DFT results

| Formula | Symmetry | System | Functional | Result | lab value |
|---|---|---|---|---|---|
| cubic Co2AlGe | Fm-3m | - | PET-OMat-S (machine-learned potential) | isotropic aggregate V_P 5.664 km s⁻¹; v_t (polycrystal) 2.866 km s⁻¹; Debye temperature from elastic constants 419.1 K | - |
| rhombohedral MgTi3Ru4 | R-3m | (0001) in-plane biaxial strain of +1% | HSE | computed VBM–CBM gap 0.0 eV | - |
| tetragonal UCu2Si2 | P4/nmm | +3% (100) biaxial strain, out-of-plane dimension fixed | GGA-PBEsol | average DOS within approximately ±0.2 eV of the Fermi level 1.629 states/eV per atom; spin polarization near E_F 79.62 %; largest local magnetic moment (spin contribution) 2.006 Bohr magnetons; strain-induced change in total energy 25.35 meV per atom; average in-plane stress (tensile positive) 8.199 GPa | unstrained UCu2Si2 (I4/mmm): ordered moment 2 μB (for U, neutron powder diffraction) |
| monoclinic AsS2 | C2/m | - | TPSS | electron band mass 0.37 m0 | - |
| hexagonal niobium carbide | P-6m2 | - | RPA@r2SCAN | ΔE_f -0.2 eV/atom | NbC (Fm-3m): formation enthalpy -134.9 kJ/mol (298 K) |
| tetragonal Ni4CuAl3 | P4/mmm | constrained to the Ni4AuAl3 lattice | GGA-PBEsol | average DOS within approximately ±0.2 eV of the Fermi level 0.579 states/eV per atom | - |
| rhombohedral YNi2TaO6 | R3 | constrained to the ScNi2TaO6 lattice | HSE | c33 263.5 GPa; c44 87.63 GPa; largest local magnetic moment (spin contribution) 1.700 Bohr magnetons; isotropic Poisson ratio (VRH) 0.342; isotropic aggregate V_P 6.452 km s⁻¹; v_t (polycrystal) 3.161 km s⁻¹ | - |
| V2Sn3S6Se4 | P3m1 | - | rev-vdW-DF2 | spin polarization near E_F 67.70 %; largest local magnetic moment (spin contribution) 1.196 Bohr magnetons | - |